Calculated properties

Q: What does DFT-HSE06 give for ilmenite SnCdO₃?
A: The calculated largest gap near E_F is 2.839 eV and the calculated HOMO-LUMO energy gap ΔE_HL is 2.839 eV.
As measured, it has a band gap of 3.07 eV (ilmenite).

Q: What does HISS give for a neutral P-on-Ga antisite (site 2 of 7) in Ga7P6As (R3m) (42-atom cell)?
A: The calculated largest gap near E_F is 0.813 eV and the calculated HOMO-LUMO energy gap ΔE_HL is 0.487 eV.

Task: estimate the DFT-HSE06 result for Ge on the vanadium site in scheelite VLuO₄ (1 of 4 replaced) (remark: doubtful: a hybrid seldom loses a moment, so this one has probably kept a false state from its start).
Answer: calculated largest gap near E_F 3.917 eV, calculated HOMO-LUMO energy gap ΔE_HL 0.000 eV, total magnetization of the cell 0.000 μ_B and largest on-site spin moment 0.000 μ_B
As measured, undoped VLuO4 (I41/amd) has a band gap of 3.8 eV (single crystal).

Task: estimate the DFT-HSE06 result for Sb on the Se site in In₂MgSe₄ (P4̄2m) (1 of 16 replaced).
Answer: calculated largest gap near E_F 1.234 eV, calculated HOMO-LUMO energy gap ΔE_HL 1.234 eV, total magnetization of the cell 1 μ_B and largest on-site spin moment 0.412 μ_B

Q: What does DD-RSH-CAM give for a neutral Cl vacancy (site 1 of 2) in Na2ScAgCl6 (R3) (30-atom cell) (remark: doubtful: the run may have ended in a false, metastable or unconverged electronic or spin state)?
A: The calculated largest gap near E_F is 4.733 eV, the calculated HOMO-LUMO energy gap ΔE_HL is 0.000 eV and the largest on-site spin moment is 0.382 μ_B.

Q: What does B3PW91 give for Ba on the Rb site (10-fold site) in ordered Rb₂S₀.₅Se₀.₅ (R3̄m) (1 of 16 replaced) (remark: doubtful: the k-mesh, or the interpolation on it, may be too coarse)?
A: The calculated largest gap near E_F is 2.090 eV.

Task: estimate the DD-PBE0 result for a neutral Bi monovacancy in K₄Ag₂SbBi (Amm2) (supercell of 32 atoms).
Answer: calculated largest gap near E_F 0.607 eV and largest on-site spin moment 0.043 μ_B

Q: What does DFT-HSE06 give for Pb on the Mo site (site 1 of 2) in β-MoMgO₄ (C2/m) (1 of 4 replaced) (remark: doubtful)?
A: The calculated largest gap near E_F is 2.967 eV.
In the lab, MoMgO4 (C2/m) shows an optical gap of 4.97 eV (the energy at which the edge's Urbach tails converge, from 100 to 500 K, by optical absorption, on a single crystal).

Task: estimate the B1WC result for Pt substituting for Ni (site 1 of 2) in Cs4CdNi3F12 (R-3m) (1 in 6).
Answer: calculated largest gap near E_F 3.246 eV, calculated HOMO-LUMO energy gap ΔE_HL 3.246 eV, total magnetization of the cell 11.95 μ_B and largest on-site spin moment 1.747 μ_B

Task: estimate the GW (G0W0 from HSE06) result for Pb on the Ga site in Ga₂Si₂O₇ (P2₁/c) (1 of 8 replaced).
Answer: calculated largest gap near E_F 2.641 eV and calculated HOMO-LUMO energy gap ΔE_HL 2.558 eV

Q: What does DD-RSH-CAM+SOC give for As₂S₅ (Fdd2)?
A: The calculated largest gap near E_F is 3.925 eV and the calculated HOMO-LUMO energy gap ΔE_HL is 3.925 eV.
When As2S5 (amorphous) is measured, the optical gap is 2.2 eV (optical absorption edge).

Task: estimate the GLLB-SC result for wurtzite-stannite Cu₂MgSiS₄.
Answer: calculated largest gap near E_F 3.810 eV and calculated HOMO-LUMO energy gap ΔE_HL 3.810 eV
In experiments on it, the band gap is 3.2 eV (orthorhombic).

Q: What does DFT-PBEsol give for Se on the P site in B₂PAs (Cm) (+1.2% biaxial strain in the (101̄0) plane (cubic {211}), 1 in 9 substituted)?
A: The calculated largest gap near E_F is 0.789 eV and the calculated HOMO-LUMO energy gap ΔE_HL is 0.000 eV.

Task: estimate the DFT-HSE06 result for NiRb₂Cl₅ (I4mm).
Answer: calculated largest gap near E_F 1.746 eV, calculated HOMO-LUMO energy gap ΔE_HL 1.746 eV and largest on-site spin moment 0.965 μ_B

Task: estimate the r2SCAN+D3(BJ) result for wurtzite MgTe (P6₃mc).
Answer: calculated largest gap near E_F 3.252 eV and calculated HOMO-LUMO energy gap ΔE_HL 3.252 eV
Measurements on MgTe (P63mc) find a band gap of 3.49 eV (β, wurtzite, direct).

Task: estimate the DFT-PBEsol result for a neutral Sn antisite on the Ge site in a sheet of Ge₂SnF₈ (supercell of 33 atoms).
Answer: calculated largest gap near E_F 3.305 eV and calculated HOMO-LUMO energy gap ΔE_HL 3.305 eV